According to PBEsol, tetragonal ordered Ga0.5Al0.5N in P4/mmm, #123 (under biaxial strain of +0.8% in the (001) plane) has a static relative permittivity of 33.0.

At the PBE level, zinc-blende ZnSe in F-43m (remark: doubtful) shows a static relative permittivity of 10.9. In the lab, it shows a static permittivity of 9.1 (unclamped).

According to LDA, cubic ceric oxide has a static relative permittivity of 26.7. In the lab, it shows a static permittivity of 26 (bulk).

At the PBE level, beta-quartz-type beryllium difluoride shows a static relative permittivity of 3.4.

According to PBE+D3(BJ), cubic caesium bromide in Fm-3m, #225 (in the CsCl lattice) has a static relative permittivity of 4.7. Measurements on unstrained CsBr (Pm-3m) find a static permittivity of 6.51 (298 K, at 2 MHz).

According to PBEsol, rhombohedral gallium monophosphide in R-3m, #166 (under biaxial strain of -1% in the (11-20) plane) (remark: doubtful) has a static relative permittivity of 13.6. Measurements on unstrained GaP (cubic, F-43m) find a static permittivity of 11.1.

According to PBE+D3, trigonal beryllium dichloride in P-3m1, #164 has a static relative permittivity of 71.3.

At the PBEsol level, trigonal dilithium hexafluorozirconate in P-31m, #162 shows a static relative permittivity of 9.7.

At the PBEsol level, orthorhombic HfSnGe2O8 in Cmm2, #35 (under biaxial strain of +0.75% in the (001) plane) shows a static relative permittivity of 18.5.

At the PBE level, trigonal ordered ZnS0.5Se0.5 in P3m1, #156 (under biaxial strain of -4.5% in the (0001) plane) (remark: doubtful) shows a static relative permittivity of 9.3.

According to PBEsol, Al3PAs2 in Cmc21 (+1.5% uniaxial strain along [010]) has a static relative permittivity of 11.4.

At the PBE+D3(BJ) level, CH in P-3m1 (+3% shear strain between [11-20] and [1-100]) shows a static relative permittivity of 3.5.

According to PBE, InScO3 in R3c has a static relative permittivity of 17.7.

At the PBE+D3(BJ) level, rhombohedral ScBiSe2Te in R3m, #160 (remark: doubtful) shows a static relative permittivity of 35.9.

According to PBEsol, trigonal ScIn2YN4 in P3m1, #156 (remark: doubtful) has a static relative permittivity of 14.2.

According to PBE+D3(BJ), HfZrS4 in P2/m (+2.25% shear strain between [010] and [100]) (remark: doubtful) has a static relative permittivity of 34.4.

According to PBEsol, 3R-ScAgO2 has a static relative permittivity of 13.3.

At the PBEsol level, anatase titanium(IV) oxide (strained +1.5% in shear between [100] and [001]) (remark: doubtful: differences from other cells or methods may come from unequal k-meshes, smearings or other settings) shows a static relative permittivity of 48.3. In experiments on unstrained TiO2 (anatase, I41/amd), the static permittivity is 30.

At the PBEsol level, MgZn3S4 in P3m1 (-3.6% uniaxial strain along [0001], other dimensions held) shows a static relative permittivity of 8.1.

At the PBEsol level, tetragonal perovskite lead(II) titanate (remark: doubtful) shows a static relative permittivity of 77.8. Experiment gives it a static permittivity of 200 (perovskite, approximate value).

At the LDA level, rock-salt NaCl shows a static relative permittivity of 5.5. Measurements on it find a static permittivity of 5.9.

At the PBEsol level, calcium dicarbide-II shows a static relative permittivity of 9.2.

According to RPBE+D3, rock-salt lithium fluoride (under biaxial strain of +0.5% in the (001) plane) has a static relative permittivity of 12.8. In the lab, unstrained LiF (Fm-3m) shows a static permittivity of 9.01.

According to PBEsol, B1 magnesium monosulfide (uniaxial [001] strain of -0.5%) has a static relative permittivity of 14.5. Experiment gives unstrained MgS (rock salt, Fm-3m) a static permittivity of 11.

According to PBEsol, AcI3 in P63/m has a static relative permittivity of 9.1.

According to PBEsol, rhombohedral GaInO3 in R3m, #160 (remark: doubtful) has a static relative permittivity of 22.8.

At the r2SCAN+D3(BJ) level, tetragonal KLiSe in P4/nmm, #129 (uniaxial [100] strain of -0.8%) shows a static relative permittivity of 7.3.

According to PBEsol, cubic calcium monosulfide in Fm-3m, #225 (in the CaSe lattice) has a static relative permittivity of 15.9. In the lab, unstrained CaS (Fm-3m) shows a static permittivity of 9.3.

According to PBEsol, half-Heusler ThPtSn (remark: doubtful) has a static relative permittivity of 27.8.

At the PBE+D3(BJ) level, WMoO4 in Cm (at 1.5 GPa) shows a static relative permittivity of 11.2.

At the PBEsol level, Mg3CTe in Pm-3m (+2.4% biaxial strain in the (001) plane) (remark: doubtful) shows a static relative permittivity of 32.4.

At the r2SCAN+D4 level, trigonal Mg2ZnO3 in P-3m1, #164 (uniaxial ε_[0001] = +1.6%, ε⊥ = 0) shows a static relative permittivity of 14.2.